Ta3Fe2Si (P-1) by r²SCAN -> volume 14 A^3/atom
Ta7Si (Pmmm) by r²SCAN -> volume 17 A^3/atom
AlO(NO3) (P21) by r²SCAN -> volume 15 A^3/atom
SrCu2RhN3 (Pm) by r²SCAN -> volume 17 A^3/atom
BaCa2O3 (Pmma) by r²SCAN -> volume 16 A^3/atom
Sn3BN5 (Pbam) by r²SCAN -> volume 12 A^3/atom
Na3FeF6 (P21/c) by r²SCAN -> volume 12 A^3/atom [experiment: Na3FeF6 (P21): volume = 12.60 Å³/atom (diffraction)]
Sc4CoPd3Sb4 (P-43m) by r²SCAN -> volume 21 A^3/atom
LaThC (R-3m), nonmagnetic calculation by r2SCAN+rVV10 -> volume 25 A^3/atom
IrTaNbO7 (Cc) by r2SCAN+rVV10 -> volume 11 A^3/atom
ZrV2O5 (P21/c) by r2SCAN+U+rVV10 -> volume 11 A^3/atom
SrScZrN3 (P63mc) by r²SCAN -> volume 13 A^3/atom